Computed values

TaMnFe4 (space group P-6m2), at the lattice parameters of VMnFe4 | PBEsol (remark: doubtful) | mean distance to the closest neighbouring atom 2.355 angstrom | ⟨d⟩ from the Ta site to its 16 NNs 2.731 angstrom
Sc4Ni7Ga6 (space group Im-3m) | PBE | lattice constant a 7.936 angstrom
Ruddlesden-Popper Sr2ZrO4 (space group I4/mmm) | LDA | calculated minimum vertical band gap 3.265 eV
cubic perovskite lead metastannate | GLLB-SC | calculated minimum vertical band gap 4.712 eV [measured: PbSnO3 (Fd-3m): band gap 2.8 eV (powder, UV-vis diffuse reflectance)]
Sb2SeTe2, sheet, +2% biaxial strain in its plane | revPBE (remark: doubtful) | electron affinity χ 4.44 eV
LiBSiO4 (space group I-4) | mBJ | calculated band gap 9.22 eV
Li2Au3H6 (space group C2/m) | SevenNet-l3i5 (machine-learned potential) | minimum optical phonon frequency ω_min at the Γ point (imaginary modes negative) -194.8 1/cm
rock salt lithium bromide (space group Fm-3m), under an applied pressure of 1.5 GPa | PBE+D4 | calculated minimum vertical band gap 5.264 eV [measured: LiBr (Fm-3m) at ambient pressure: band gap 7.6 eV]
Nb5As6 (space group P6_3/mcm) | PBEsol | mean density of states in a window of roughly ±0.4 eV centred on E_F 0.533 states/eV per atom
hcp Ni (space group P63/mmc) | EAM (force field) | energy relative to bcc -91.56 meV per atom
ordered Sc0.6Al0.4N (space group C2/m), biaxially strained by -4.5% in the (100) plane | PBEsol | longest Al–X distance (X = first-shell neighbor) 2.200 angstrom | strain along the (100) plane normal 2.717 %
wurtzite GaN (space group P63mc) | LDA | minimum optical phonon frequency ω_min at the Γ point (imaginary modes negative) 140.0 1/cm